Simulation summary

r²SCAN predicts that Al2ZnAu4Sc in R-3m has a DOS at the Fermi level (SOC included) of 0.37 per eV per atom.
r²SCAN gives Bi2Rh3S2 in R-3m a density of states at the Fermi level of 0.47 per eV per atom.
In experiments on C7H11CuI2N2 (C2/m), the volume is 12.62 Å³/atom (296 K, diffraction). r2SCAN+rVV10 gives C7H11CuI2N2 in C2/m an average volume per atom of 11.6 A^3/atom.
r2SCAN+U predicts that Sr2CoMoO6 in P-1 has an average QTAIM atomic volume of Sr of 15.8 Å3, an average QTAIM atomic volume of Co of 8.6 Å3, an average QTAIM atomic volume of Mo of 8.2 Å3 and an average QTAIM atomic volume of O of 12.6 Å3.
r2SCAN+rVV10 predicts that YAg2NaCl6 in R3 has a valence-band separation Ev1 − Ev2 of 0.00 eV.
r²SCAN predicts that Ga16Sr8S31 in P1 has a 4s orbital population per Ga atom (occupied states) of 1.0, an occupied Ga 4s band center relative to the valence band maximum of -7.55 eV, a 4p orbital population per Ga atom (occupied states) of 1.7, a 3p orbital population per S atom (occupied states) of 4.8 and an occupied S 3p band center relative to the valence band maximum of -2.50 eV.
r²SCAN gives beta-zirconium monosilicide a C11 of 234 GPa, a C12 of 68.5 GPa, a C13 of 121 GPa, a C22 of 339 GPa, a C23 of 67.7 GPa and a C33 of 263 GPa.
r²SCAN predicts that Mg2BiO4 in C2/m has a resistivity–mean free path product along the worst axis of 779 ×10⁻¹⁶ Ω m².
r²SCAN gives SnZnAu5 in P4/mmm a first-neighbor distance r(Au–Zn) of 2.61 Å, an Au–Au nearest-neighbor distance of 2.97 Å and a first-neighbor distance r(Au–Sn) of 2.99 Å.
r²SCAN gives Mg2LaCa2 in Cmcm an average volume per atom of 33.7 A^3/atom.
r2SCAN+rVV10 predicts that K3TeI7 in Cm has an average volume per atom of 43.4 A^3/atom.
r2SCAN+rVV10 gives YDyRb2Se4 in P2/m an average QTAIM atomic volume of Rb of 28.0 Å3, an average QTAIM atomic volume of Dy of 16.6 Å3, an average QTAIM atomic volume of Y of 15.4 Å3 and an average QTAIM atomic volume of Se of 38.1 Å3.